Computed values

| formula | symmetry | system | method | remark | E_vac − E_VBM [eV] | lab value |
|---|---|---|---|---|---|---|
| HInO2 | No. 31 | (100) face, 8.2 Å film | AM05 | - | 6.10 | - |
| GaP (gallium monophosphide) | - | (110) face, 5.8 Å film | WC | - | 5.43 | ionisation energy 5.95 eV ((110) face) |
| WMoSe4 | Pmma | sheet, 2 layers | DFT-HSE06 | - | 5.42 | - |
| Ge2Sb2Te5 (GST225) | No. 8 | (010) face, 6.0 Å film | DFT (LDA) | - | 4.60 | - |
| NaLi5P2 | P3m1 | (11-20) surface, 10.8 Å film | DFT-HSE06 | - | 3.83 | - |
| ZrGeO4 (zirconium orthogermanate) | No. 65 | (010) face, 10.1 Å film | DFT-PBE | - | 6.94 | - |
| fluorite-type barium dichloride | - | (111) face, 12.5 Å film | DFT-PBEsol | - | 7.12 | - |
| PbO (plumbous oxide) | No. 31 | 2D form, 2 layers | HSE06@PBE | - | 5.45 | - |
| InAlPAs | No. 160 | (11-20) face, 6.2 Å film | DFT-PBE | - | 5.27 | - |
| orthorhombic germanium(II) selenide | - | 2D form, 2 layers | vdW-DF-cx | - | 4.62 | GeSe (orthorhombic (GeS-type, Pnma)): ionisation energy 5.47 eV (photoemission) |
| Pt5S2Se8 | No. 12 | 2D form, 2 layers | optB88-vdW | - | 5.21 | - |
| ZnO (zinc monoxide) | - | (10-10) face, 11.2 Å film | DFT-PBE | - | 5.78 | ionisation energy 8 eV ((10-10) face) |
| bismuth iridium niobium sulfide (BiIr2NbS8) | No. 31 | 2D form, 1 layer | r2SCAN+D3(BJ)-ATM | doubtful | 6.05 | - |
| ZrSe3 (zirconium triselenide) | No. 11 | 2D form, 2 layers | rev-vdW-DF2 | - | 5.40 | - |
| NaSbO2 | C2/c | (001) surface, 4.4 Å film | DFT-r2SCAN | - | 5.11 | - |
| Ge2SSe | No. 11 | 2D form, 1 layer | WC | - | 4.69 | Ge2SSe (alloy, Pnma): ionisation energy 5.6 eV (XPS) |